Calculated properties

Crystal  Symmetry  System  expt.  Method  Remark  Result
CoI2O6  P21  (001) surface, 9.3 Å film  -  PBEsol  -  surface energy per unit area 0.5 J/m²
In2Ga3Al2Sb7  Imm2  Al_Sb^0 (site 5 of 7), periodic cell with 28 atoms  -  r2SCAN  doubtful  total spin magnetic moment of the cell 0.296 Bohr magnetons; max. atomic spin moment m_s 0.048 Bohr magnetons
VPt8  I4/mmm  -  -  HSE06  doubtful: it includes the strain energy of another functional's geometry  formation energy from the elements -0.3 eV per atom
FeCoNi6  Cmcm  -  -  PBEsol  -  volume per atom 11 Å^3/atom
Hf4Nb2Al3C3  C2/c  V_C^0 (site 2 of 2), periodic cell with 24 atoms  -  HSE06  -  density of states within about 0.4 eV of the Fermi energy 0.378 states/eV per atom
α-TeO2  P41212  P substituting for O, 12.5% P  TeO2 (P41212): optical gap 3.69 eV (from a Tauc plot for an indirect gap, at room temperature, by diffuse reflectance, on a powder)  HSE06  -  calculated widest band gap in the vicinity of the Fermi level 1.085 eV; calculated HOMO-LUMO gap 0.000 eV
Hg2Zn5Se7  Imm2  Al_Hg, 1 out of 4  -  r²SCAN+D3(BJ)  doubtful: it includes the strain energy of another functional's geometry  energy of substitution -0.4 eV
Ru2RhAl3  P4/mmm  neutral Al vacancy (next to 8 Ru), 24-atom cell, from the pure elements  -  MACE-MPA-0 (machine-learned potential)  -  formation enthalpy 4.1 eV
Pt2In3  P-3m1  Mn_Pt, 1 out of 12  -  PBEsol  -  energy of substitution 1.9 eV
Ca2Ag3In2(1 0 0) surface  C2/m  5.1 Å thick  -  rMS-RPBEl  doubtful: it includes the strain energy of another functional's geometry  surface energy per unit area 0.6 J/m²
strontium metatantalate(0 1 0) surface  C2/m  7.7 Å thick  -  HLE17  -  ionization potential 8.1 eV
CoPt3Se8  R-3m  sheet, 1 layer  -  rVV10  -  formation energy from the elements -0.2 eV per atom